[SevenNet-0 (machine-learned potential)] CoHgPb₄ in I422: volume = 25.9 Å³ per atom
[rigid-ion Morse (force field)] ringwoodite (dimagnesium silicate), [001] axis strained uniaxially by +2%: energy relative to the unstrained cell = 2.565 meV/atom, uniaxial stress, positive in tension = 4.160 GPa
[HSE06 hybrid DFT] ZrSSe, nanosheet (remark: doubtful): electron affinity = 4.96 eV
[PET-OMat-S (machine-learned potential)] Hf₄ZrC₂N₃ in Imm2, +3% equibiaxial strain in (001): energy relative to the unstrained cell = 32.40 meV/atom, mean in-plane stress, positive in tension = 13.91 GPa
[SevenNet-l3i5 (machine-learned potential)] SnSiO₄ in P2₁/c: energy of formation = -2.02 eV per atom
[PET-OMat-S (machine-learned potential)] RuPtS₄ in Cmmm (remark: without LO-TO splitting): top optical phonon = 415 cm⁻¹
[revPBE] tetragonal tungsten silicide, biaxially strained by -1.5% in the (100) plane, cell otherwise fixed: calculated band gap = 0.00 eV [measured: WSi2 (hexagonal, P6222): band gap = 0.4 eV (film, thermal gap from intrinsic region above 800 K, metastable phase, sheet resistivity vs temperature)]
[DFT-LDA] Bi₃SbSe₃Te₃ in Cm, +3% equibiaxial strain in (001): volume = 30.8 Å³ per atom
[DFT (PBEsol)] SmLaSb₂Te₂ in P4mm, +0.75% equibiaxial strain in (100): lattice constant c = 9.371 Å, density = 7.401 g/cm³, mean distance to the nearest neighbour = 3.144 Å, shortest distance from La to its first shell of neighbours = 3.195 Å, longest distance from La to its first shell of neighbours = 3.423 Å, strain normal to the (100) plane = -0.612 %
[DFT (PBE)] In₄Al₄P₄Sb₃As in R3m, biaxially strained by +1% in the (0001) plane, cell otherwise fixed (remark: without LO-TO splitting): top optical phonon = 399 cm⁻¹
[DFT (PBEsol)] WMo₅ in P2/m, [100] axis strained uniaxially by -1.5%: density of states within about 0.2 eV of the Fermi level = 0.591 states/eV per atom, uniaxial stress, positive in tension = -4.643 GPa
[DFT (PBEsol)] GeSi3 in R3m, +1% biaxial strain in the (0001) plane: energy relative to the unstrained cell = 2.588 meV/atom, mean in-plane stress, positive in tension = 1.985 GPa
[r2SCAN meta-GGA] NbRu₂IrO₈ in Imm2, 5 GPa: density of states within about 0.4 eV of the Fermi level = 0.450 states/eV per atom
[AM05] InAlO₃ in R3 (remark: doubtful): hole mass (harmonic mean over directions) = 2.634 m_e
[r²SCAN+rVV10] hexagonal close-packed metallic lithium: volume = 21.0 Å³ per atom [measured: volume = 21.34 Å³/atom (78 K, diffraction)]
[r2SCAN meta-GGA] fcc Ca in Fm-3m, -2% uniaxial strain along [001]: volume = 43.0 Å³ per atom [measured: unstrained Ca (Fm-3m): volume = 43.93 Å³/atom (298 K, diffraction)]
[WC] GeSi3C3Sn in P3m1, at 1 GPa: density of states within about 0.4 eV of the Fermi level = 0.155 states/eV per atom
[rev-vdW-DF2] PtSnV₂Se₈ in P3m1: density of states within about 0.4 eV of the Fermi level = 0.510 states/eV per atom, spin polarisation near the Fermi level = 66.43 %, largest spin moment on one atom = 1.321 μB
[PET-OMat-S (machine-learned potential)] Al6N5P in Cm: lowest optical phonon at the zone centre (negative if imaginary) = 136.4 cm⁻¹
[PET-OMat-S (machine-learned potential)] MgFeF₄ in Cmmm (remark: without LO-TO splitting): top optical phonon = 482 cm⁻¹
[DFT (PBE)] Pb₃SnS₂Se₂ in Pmmm (remark: without LO-TO splitting): top optical phonon = 188 cm⁻¹
[DFT (PBE)] alpha-Ti in P63/mmc: volume = 17.5 Å³ per atom [measured: volume = 17.66 Å³/atom (diffraction)]
[DFT-LDA] InGa₃Se₃S in P3m1, [0001] axis strained uniaxially by +1.5%: mean electron mass = 0.11 electron masses
[DFT-LDA] Cr2OSe in P-4m2, spins alternating (100) planes: density = 5.683 g/cm³, mean distance to the nearest neighbour = 2.015 Å